Simulation summary

When Hg₄CdZn₂STe₆ (Cm) is calculated with PET-MAD-S 1.6 (machine-learned potential), the Voigt–Reuss–Hill shear modulus is 16.10 GPa, the isotropic Young's modulus in the Voigt–Reuss–Hill (VRH) scheme is 42.89 GPa, the highest Γ-point phonon frequency of the simulation cell is 242.9 1/cm, the energy relative to the composition-weighted average of Cd₃Hg₄STe₆ and Zn₃Hg₄STe₆ in their Cm forms is 6.243 meV per atom, the isotropic Poisson ratio (VRH) is 0.332 and the longitudinal wave velocity of the polycrystalline aggregate is 3.049 km s⁻¹.

We ran PET-OMat-S (machine-learned potential) on Al₅Ni₂Co₂Ru (Amm2) and found that its Voigt–Reuss–Hill shear modulus is 80.32 GPa, its isotropic Young's modulus in the Voigt–Reuss–Hill (VRH) scheme is 208.3 GPa, its isotropic Poisson ratio (VRH) is 0.297, its longitudinal wave velocity of the polycrystalline aggregate is 6.589 km s⁻¹, its polycrystalline transverse sound velocity is 3.540 km s⁻¹ and its Debye temperature (elastic) is 511.1 K.

We ran r2SCAN+rVV10 on NiC₂N₂S₂ (C2/m) and found that its Voigt–Reuss–Hill shear modulus is 15.64 GPa, its isotropic Young's modulus in the Voigt–Reuss–Hill (VRH) scheme is 40.18 GPa, its largest on-site spin moment is 1.460 μ_B and its isotropic Poisson ratio (VRH) is 0.285. As measured, NiC2N2S2 (C2/m) has an ordered moment of 1.75 μB (for Ni, 1.5 K, neutron powder diffraction).

When LuYGe₂O₇ (C2) is calculated with MACE-MPA-0 (machine-learned potential), the Voigt–Reuss–Hill shear modulus is 46.47 GPa, the isotropic Young's modulus in the Voigt–Reuss–Hill (VRH) scheme is 124.2 GPa, the highest Γ-point phonon frequency of the simulation cell is 851.3 1/cm, the energy relative to the composition-weighted average of Lu₂Ge₂O₇ and Y₂Ge₂O₇ in their C2/m forms is -3.327 meV per atom, the isotropic Poisson ratio (VRH) is 0.336 and the longitudinal wave velocity of the polycrystalline aggregate is 5.799 km s⁻¹.

We ran PET-OMat-S (machine-learned potential) on SnPd₇P₂ (Fmmm) and found that its Voigt–Reuss–Hill shear modulus is 42.46 GPa, its isotropic Young's modulus in the Voigt–Reuss–Hill (VRH) scheme is 116.2 GPa, its isotropic Poisson ratio (VRH) is 0.368, its longitudinal wave velocity of the polycrystalline aggregate is 4.585 km s⁻¹, its polycrystalline transverse sound velocity is 2.094 km s⁻¹ and its Debye temperature (elastic) is 279.6 K.

We ran GGA-PBEsol on RbBrF (I4/mmm) and found that its Voigt–Reuss–Hill shear modulus is 8.55 GPa, its isotropic Young's modulus in the Voigt–Reuss–Hill (VRH) scheme is 22.65 GPa, its single-crystal elastic constant C11 is 31.36 GPa, its single-crystal elastic constant C12 is 12.60 GPa, its single-crystal elastic constant C13 is 12.11 GPa and its single-crystal elastic constant C33 is 66.63 GPa.

When GaMn₃Hf₂ (P6₃/mmc) is calculated with SevenNet-l3i5 (machine-learned potential), the Voigt–Reuss–Hill shear modulus is 30.24 GPa, the isotropic Young's modulus in the Voigt–Reuss–Hill (VRH) scheme is 85.28 GPa, the single-crystal elastic constant C11 is 214.6 GPa, the single-crystal elastic constant C12 is 112.8 GPa, the single-crystal elastic constant C13 is 138.8 GPa and the single-crystal elastic constant C33 is 215.4 GPa.

When Ag₃Rb₂CsAsP (R3m) is calculated with HSE, the Voigt–Reuss–Hill shear modulus is 9.86 GPa, the isotropic Young's modulus in the Voigt–Reuss–Hill (VRH) scheme is 25.75 GPa, the energy relative to the composition-weighted average of CsRb₂Ag₃As₂ and CsRb₂Ag₃P₂ in their R-3m forms is 0.674 meV per atom, the isotropic Poisson ratio (VRH) is 0.306, the longitudinal wave velocity of the polycrystalline aggregate is 2.677 km s⁻¹ and the polycrystalline transverse sound velocity is 1.415 km s⁻¹.